Calculated properties

compound, space group, case, method, remark, result, experiment
Hf5Mo4Fe, P4/mmm, -, r2SCAN, -, "near-Fermi-level density of states (DOS, window half-width ≈ 0.2 eV) 1.302 states/eV per atom", -
TaFeGa5, "P4/mmm, tetragonal", -1.5% isotropic strain within the (001) plane, optPBE-vdW, "doubtful: the k-mesh, or the interpolation on it, may be too coarse", "near-Fermi-level density of states (DOS, window half-width ≈ 0.2 eV) 0.461 states/eV per atom", -
Fe2AlB2 MAB phase, -, +2.4% strain applied along the [100] axis, PBEsol, -, "near-Fermi-level density of states (DOS, window half-width ≈ 0.2 eV) 0.512 states/eV per atom; spin polarization near EF -10.04 %; highest spin magnetic moment among all atomic sites 1.212 μ_B; strain energy per atom 5.238 meV/atom; uniaxial stress (tension positive) 7.912 GPa", "unstrained Fe2AlB2 (orthorhombic Fe2AlB2 type, Cmmm): ordered moment = 1 μB (powder, for Fe, magnetometry)"
AuPd3, "Cmmm, orthorhombic", 6 GPa, LDA (VWN), -, "near-Fermi-level density of states (DOS, window half-width ≈ 0.2 eV) 1.488 states/eV per atom; mean magnitude of the group velocity on the Fermi surface 2.775 10⁵ m/s", -
titanium tritelluride, "P21/m, monoclinic", +1.5% strain applied along the [100] axis, optB88-vdW, -, "near-Fermi-level density of states (DOS, window half-width ≈ 0.2 eV) 0.363 states/eV per atom", -
Ti2TaAl, "P4/mmm, tetragonal", -, PBEsol, -, "near-Fermi-level density of states (DOS, window half-width ≈ 0.2 eV) 1.037 states/eV per atom; mean magnitude of the group velocity on the Fermi surface 3.356 10⁵ m/s; polycrystalline shear modulus in the Voigt-Reuss-Hill approximation 55.00 GPa; isotropic Young's modulus in the Voigt–Reuss–Hill (VRH) scheme 145.1 GPa; C11 171.9 GPa; C12 135.5 GPa", -
BaMgCu2P2, "P-3m1, trigonal", +1.5% isotropic strain within the (10-10) plane, r2SCAN, -, "near-Fermi-level density of states (DOS, window half-width ≈ 0.2 eV) 0.092 states/eV per atom; strain energy per atom 3.418 meV/atom; mean in-plane normal stress in the tension-positive convention 1.946 GPa", -
Co2AlSn2, "P-3m1, trigonal", -, r2SCAN+rVV10, -, "near-Fermi-level density of states (DOS, window half-width ≈ 0.2 eV) 0.328 states/eV per atom", -
RuPd3Ge4, "Pm, monoclinic", -, revTPSS, -, "near-Fermi-level density of states (DOS, window half-width ≈ 0.2 eV) 0.361 states/eV per atom", -
ZrNb2Ti3Ge2Si, Amm2, -1.2% biaxial strain in the (010) plane, r2SCAN, -, "near-Fermi-level density of states (DOS, window half-width ≈ 0.2 eV) 0.317 states/eV per atom; strain energy per atom 4.813 meV/atom; mean in-plane normal stress in the tension-positive convention -3.754 GPa", -
Au2CdPbS3Te, Cm, on the lattice of Ag2CdPbS3Te, HSE06, "doubtful: a control may not isolate what it is meant to, or may not be quite as described", "near-Fermi-level density of states (DOS, window half-width ≈ 0.2 eV) 0.292 states/eV per atom", -
RuW3C2N2, P3m1, -, HSE06, -, "near-Fermi-level density of states (DOS, window half-width ≈ 0.2 eV) 0.342 states/eV per atom", -
MnCo2Cu4Pt, "Fmm2, orthorhombic", -, PBEsol, -, "near-Fermi-level density of states (DOS, window half-width ≈ 0.2 eV) 0.766 states/eV per atom; spin polarization near EF -54.76 %; highest spin magnetic moment among all atomic sites 3.436 μ_B", -
HfV2C2, "Immm, orthorhombic", -, WC, -, "near-Fermi-level density of states (DOS, window half-width ≈ 0.2 eV) 0.342 states/eV per atom", -
Pt7Ag, "Fm-3m, cubic", -, LDA, doubtful, "near-Fermi-level density of states (DOS, window half-width ≈ 0.2 eV) 1.286 states/eV per atom", -
Ni3In, "Pm-3m, cubic", shear strain of +1.8% between the [110] and [001] directions, TPSS, -, "near-Fermi-level density of states (DOS, window half-width ≈ 0.2 eV) 0.874 states/eV per atom; mean magnitude of the group velocity on the Fermi surface 2.582 10⁵ m/s; spin polarization near EF -58.73 %; highest spin magnetic moment among all atomic sites 0.280 μ_B; strain energy per atom 1.428 meV/atom; tangential stress 2.009 GPa", -
CaCu2Ga, "R-3m, rhombohedral", lattice parameters set to CaCu2Al values, PBEsol+D3(BJ), -, "near-Fermi-level density of states (DOS, window half-width ≈ 0.2 eV) 0.415 states/eV per atom; mean magnitude of the group velocity on the Fermi surface 7.384 10⁵ m/s", -
TiVGe2, Pmm2, -1.5% biaxial strain in the (100) plane, LAK, -, "near-Fermi-level density of states (DOS, window half-width ≈ 0.2 eV) 0.601 states/eV per atom; mean magnitude of the group velocity on the Fermi surface 4.228 10⁵ m/s", -
rutile molybdenum dioxide, -, -, PBEsol, "doubtful: the cells may differ in a second way, such as a distortion that only some of them made, so their differences needn't come from the stated change", "near-Fermi-level density of states (DOS, window half-width ≈ 0.2 eV) 0.537 states/eV per atom; spin polarization near EF 36.27 %; highest spin magnetic moment among all atomic sites 1.659 μ_B", -
V5Al2C3, "R-3m, rhombohedral", shear strain of +1.5% between the [1-100] and [11-20] directions, r2SCAN, -, "near-Fermi-level density of states (DOS, window half-width ≈ 0.2 eV) 0.502 states/eV per atom; strain energy per atom 1.214 meV/atom; tangential stress 2.288 GPa", -
FePt6Ag, "P4/mmm, tetragonal", -, PBEsol, doubtful, "near-Fermi-level density of states (DOS, window half-width ≈ 0.2 eV) 0.897 states/eV per atom; magnetocrystalline anisotropy energy E_MCA (positive favors an easy axis) 0.189 meV/atom; magnetocrystalline anisotropy energy per unit volume (positive values favor an easy axis) 2.046 MJ/m³", -
EuAgGa3, "I4mm, tetragonal", -, PBEsol+SOC, not the ground state, "near-Fermi-level density of states (DOS, window half-width ≈ 0.2 eV) 1.113 states/eV per atom; highest spin magnetic moment among all atomic sites 6.472 μ_B; maximum absolute local orbital moment 0.423 μ_B", -
Cu2Ag7, "P-31m, trigonal", 12 GPa, HSE03, -, "near-Fermi-level density of states (DOS, window half-width ≈ 0.2 eV) 0.199 states/eV per atom", -
Ba2Na3Se2Te2, "I4/mmm, tetragonal", -, r2SCAN, -, "near-Fermi-level density of states (DOS, window half-width ≈ 0.2 eV) 0.647 states/eV per atom", -